evGW0@r2SCAN gives elpasolite cesium sodium yttrium chloride a calculated lowest direct band-gap energy E_dir of 8.434 eV.
CAM-B3LYP predicts that litharge (lead monoxide) (+0.8% uniaxial strain along [100]) has a calculated lowest direct band-gap energy E_dir of 5.916 eV. Experimentally, unstrained PbO (P4/nmm) has a smallest direct gap of 2.84 eV (300 K, optical absorption).